First-principles data

We ran MS2 on tetragonal BiOI (P4/nmm, No. 129) and found that its calculated minimum direct band gap is 2.08 eV. In experiments on BiOI (P4/nmm), the smallest direct gap is 1.94 eV (298 K, optical absorption). When cotunnite-type SnCl2 (Pnma, No. 62) is calculated with PBE0, the cell parameter a is 8.176 Å, the b is 4.272 Å and the c-axis lattice parameter is 10.293 Å. When it is measured, a = 7.793, b = 4.43, c = 9.207 Å (diffraction, on the paper's own axes). We ran rVV10 on LaNi (Cmcm) and found that its volume per atom is 23 A^3/atom. When α-CaH2 is calculated with revTPSS, the cell parameter a is 5.860 Å, the b is 3.546 Å and the c-axis lattice parameter is 6.740 Å. In experiments on CaH2 (Pnma), a = 5.925, b = 3.581, c = 6.776 Å (diffraction, on the paper's own axes). When orthorhombic CaNb2O6 (Pbcn, No. 60) is calculated with BLYP, the volume per atom is 13 A^3/atom. Experiment gives CaNb2O6 (Pbcn) a volume of 12.41 Å³/atom (diffraction). We ran BEEF-vdW on K2Si4O9 (P63/m) and found that its volume per atom is 13 A^3/atom. In the lab, K2Si4O9 (P63/m) shows a volume of 12.00 Å³/atom (diffraction). When monoclinic KEuPSe4 (P21/m, No. 11) is calculated with DFT (r2SCAN), the atomisation energy per atom is 3.53 eV atom⁻¹. We ran optB88-vdW on orthorhombic RbCu2VS4 (Ama2, No. 40) and found that its cell parameter a is 7.366 Å, its b is 18.172 Å and its c-axis lattice parameter is 5.418 Å. Experiment gives it a = 7.382, b = 18.187, c = 5.413 Å (293 K, diffraction, on the paper's own axes). We ran vdW-DF2 on hexagonal WC (P-6m2) and found that its C33 is 835 GPa, its C44 is 251 GPa and its C66 is 209 GPa. In the lab, it shows a C33 of 972 GPa (single crystal) and a C44 of 328 GPa (single crystal, ultrasonic pulse-echo). We ran revPBE on cubic NaBrO3 (P213, No. 198) and found that its C33 is 31.1 GPa, its C44 is 11.4 GPa and its C66 is 11.4 GPa. As measured, it has a C44 of 15 GPa (cubic, single crystal, 298 K). We ran revPBE+D3 on fluorite-type SrCl2 (Fm-3m) (remark: of the electrons alone, at long wavelengths) and found that its refraction index is 1.70 and its optical birefringence is 0.000. In experiments on it, the refractive index is 1.65 (at 589 nm). We ran r²SCANh on orthorhombic IrS2 (Pnma, No. 62) and found that its cell parameter a is 19.836 Å, its b is 3.571 Å and its c-axis lattice parameter is 5.636 Å. Experimentally, it has a = 19.791, b = 3.567, c = 5.624 Å (diffraction, on the paper's own axes). We ran BLYP on wurtzite CdS and found that its bulk elastic modulus is 46 GPa. Experimentally, it has a bulk modulus of 59 GPa. When ZnTe (F-43m) is calculated with PET-OMat, Reuss's bound at 300 K, on a structure that the potential relaxed and DFT didn't, the bulk elastic modulus is 41 GPa. As measured, ZnTe (F-43m) has a bulk modulus of 51 GPa (zincblende). When rocksalt CsF (on the r2SCAN structure) is calculated with G₀W₀@r²SCAN, the calculated Eg is 9.1 eV. Experiment gives it a band gap of 9.8 eV (single crystal, direct). When tetragonal Hf3Si2 (P4/mbm, No. 127) is calculated with r²SCAN0, the heat of formation is -0.9 eV atom⁻¹. We ran r²SCAN+D4 on Mo5Ge3 (P63/mcm) (remark: in its own antiferromagnetic order) and found that its net magnetic moment μ is 0.0 Bohr magnetons per atom. We ran RPBE on orthorhombic ZrSi2 (Cmcm, No. 63) and found that its heat of formation is -0.6 eV atom⁻¹. When it is measured, the formation enthalpy is -158.99 kJ/mol. We ran r²SCAN+rVV10 on chalcopyrite ZnSnAs2 (I-42d) and found that its calculated minimum direct band gap is 0.37 eV. Experimentally, it has a band gap of 0.73 eV. When wurtzite BeO is calculated with hybrid DFT (HSE06), the heat of formation is -2.9 eV atom⁻¹. When it is measured, the formation enthalpy is -610.9 kJ/mol (298 K). We ran DFT (PBE) on Ag3VO4 (C2/c) and found that its volume per atom is 15 A^3/atom. When Ag3VO4 (C2/c) is measured, the volume is 14.55 Å³/atom (153 K, diffraction). When tetragonal BaMn2Sb2 (I4/mmm, No. 139) is calculated with DFT (r2SCAN), the heat of formation is -0.7 eV atom⁻¹. We ran revPBE on CaTi2O4-type MgCr2O4 and found that its heat of formation is -2.0 eV atom⁻¹. Experiment gives MgCr2O4 (picrochromite, Fd-3m) a formation enthalpy of -1783.6 kJ/mol (298.15 K). When covellite CuS (P63/mmc, No. 194) is calculated with PET-OMAD, harmonic, on a structure that the potential relaxed and DFT didn't (remark: without LO-TO splitting), the highest phonon wavenumber at q = 0 (without LO–TO splitting) is 444 cm^-1. As measured, CuS (P63/mmc) has a highest zone-centre phonon of 475 cm⁻¹ (film, Raman spectroscopy). We ran DFT (PBEsol) on Hf2SnC MAX phase and found that its bulk elastic modulus is 149 GPa. Experimentally, it has a bulk modulus of 169 GPa (211 MAX phase, hexagonal, powder, 300 K, high-pressure energy-dispersive XRD in DAC). We ran r²SCAN0 on rhombohedral PrAlO3 (remark: 4f levels left out) and found that its calculated Eg is 6.5 eV. When orthorhombic Ba3Er2P4S16 (Pbcn, No. 60) is calculated with BLYP, the volume per atom is 28 A^3/atom. Experiment gives it a volume of 24.56 Å³/atom (293 K, diffraction). When orthorhombic TlTaS3 (Pnma, No. 62) is calculated with RPBE (remark: it relaxed far from the starting structure), the volume per atom is 31 A^3/atom. In the lab, TlTaS3 (Pnma) shows a volume of 22.97 Å³/atom (diffraction). When monoclinic Ag7PbP3S12 (P21/c, No. 14) is calculated with SCAN, the calculated Eg is 1.9 eV. Experimentally, Ag7PbP3S12 (monoclinic) has a band gap of 2.09 eV. When rock-salt TmTe (Fm-3m) (4f electrons in the valence) is calculated with HSEsol, the Tm spin moment is 1.02 Bohr magnetons. We ran r²SCANh on SrFe2As2 (I4/mmm) and found that its Fe spin moment is 3.14 Bohr magnetons. Experiment gives it an ordered moment of 0.94 μB (for Fe). When rhombohedral RbBO2 (R-3c, No. 167) is calculated with DFT (PBEsol), the cell parameter a is 13.118 Å. Measurements on RbBO2 (R-3c) find a = 13.21, c = 7.78 Å.